DFT results

We ran LDA on TaCr₄NbC₆ (#47) (remark: doubtful) and found that its net magnetization is 0.41 μB per atom. When neutral Nᵢ in PdNiSi₂ (#31) (32-atom host supercell) is calculated with r2SCAN, the density of states within about 0.4 eV of the Fermi energy is 0.251 states/eV per atom. When a sheet of BP (#187) (1 layer thick) is calculated with optB86b-vdW, the VBM depth below vacuum is 5.23 eV. When Ta₂W₃Mo (#35) is calculated with PBEsol, the unit-cell parameter a is 3.175 Å, the b lattice parameter is 4.545 Å, the cell length c is 13.49 Å, the calculated density is 17.22 g/cc, the mean nearest-neighbour distance is 2.724 Å and the smallest interatomic separation is 2.696 Å. We ran PBE on Bi_{Te} in HgZnSeTe (#25) (sublattice concentration 1/8) and found that its computed electronic gap between occupied and empty levels is 0.000 eV. When a sheet of VSnS₂Se₂ (#12) (1 layer thick) is calculated with PBE+D3(BJ), the E_f is -0.43 eV atom⁻¹. When a neutral O vacancy in alpha-PbO2-type GeO2 (Pbcn) (24-atom cell) is calculated with PBEsol, the computed largest E_g near the Fermi energy is 1.530 eV and the computed electronic gap between occupied and empty levels is 1.530 eV. Measurements on undoped GeO2 (rutile, P42/mnm) find a band gap of 4.68 eV. When BiSbSeTe₂ (#10) is calculated with r2SCAN+D3(BJ), the unit-cell parameter a is 7.371 Å, the b lattice parameter is 4.246 Å, the cell length c is 10.50 Å, the calculated density is 6.917 g/cc, the mean nearest-neighbour distance is 3.001 Å and the interaxial angle β in the conventional cell is 103.7 deg. When a (010) film of Sn2GeSi (about 8 Å thick (on the ordered crystal's own axes), with As for the outermost Ge) is calculated with r2SCAN (remark: doubtful), the density of states within about 0.2 eV of the Fermi energy is 0.460 states/eV per atom. We ran LDA on the (11-20) surface of Ga2AlSb3 (P3m1) (6.5 Å film) and found that its E_vac − E_F is 4.87 eV. We ran PET-OMat-S (machine-learned potential) on Cd substituting for Ga in GaAlO3 (R3c) (1 in 8) and found that its substitutional energy is 3.52 eV. When the (101̄0) face of wurtzite MgO (8.6 Å thin film) is calculated with PBEsol, the VBM depth below vacuum is 5.50 eV. In experiments on MgO (Fm-3m), the ionisation energy is 9.1 eV (UPS). We ran PBEsol on a (001) film of MoCo2B4 (about 12 Å thick, with Fe for the outermost Co) and found that its E_vac − E_F is 4.71 eV. When a neutral O interstitial in HfNbC2 (R-3m) (28-atom cell) is calculated with MS2, the density of states within about 0.4 eV of the Fermi energy is 0.247 states/eV per atom. When the (110) face of IrCuAl₂ (#123) (12.6 Å thin film) is calculated with LDA (remark: doubtful), the density of states within about 0.2 eV of the Fermi energy is 0.361 states/eV per atom. We ran r2SCAN on neutral Clᵢ in LaBi₂O₄Cl (#123) (32-atom host supercell) (remark: doubtful) and found that its total magnetic moment per cell is 0.326 μ_B and its maximum local spin moment is 0.044 μ_B. When GdPd₃ (#221) is calculated with PBEsol (remark: doubtful), the density of states within about 0.2 eV of the Fermi energy is 0.444 states/eV per atom and the electron spin polarization in an energy window around E_F is -2.78 %. We ran HSE06@PBE on La_{Hf} (site 3 of 3) in HfSiC₂ (#156) (sublattice concentration 1/12) and found that its computed electronic gap between occupied and empty levels is 1.103 eV, its total magnetic moment per cell is 1 μ_B and its maximum local spin moment is 0.209 μ_B. We ran PBE0@PBE on the (11-20) surface of Al2O3 (R3m) (10.6 Å film) and found that its electron affinity is 2.46 eV. When Al2O3 (amorphous) is measured, the electron affinity is 3 eV. When Na2TaNbO6 (R3) is calculated with MACE-MPA-0 (machine-learned potential), the elastic constant C44 is 47.40 GPa, the highest Γ-point phonon frequency of the simulation cell is 906.0 1/cm, the ν_H is 0.278, the aggregate compressional wave velocity V_P is 5.805 km/s, the aggregate shear-wave velocity V_S is 3.218 km/s and the Debye temperature from elastic constants is 461.1 K. When diamond cubic Sn is calculated with PBE, the V/N is 37.2 A^3/atom. In experiments on it, the volume is 34.19 Å³/atom (diffraction). When the (001) face of B31 MnP (8.8 Å thin film) is calculated with PBE, the net magnetization is 0.90 μB per atom. We ran PBE0@PBE on the (001) surface of scheelite-type PbWO4 (I41/a) (8.9 Å film) and found that its computed bandgap is 4.98 eV. When bulk PbWO4 (I41/a) is measured, the band gap is 4.7 eV (thermoluminescence and photocurrent). We ran PBE on P_{N} in cubic ZrN (P doping level: 12.5%) and found that its unit-cell parameter a is 4.696 Å, its average distance from the dopant site to its 6 nearest neighbors is 2.485 Å and its relative change in volume per atom is 6.782 %.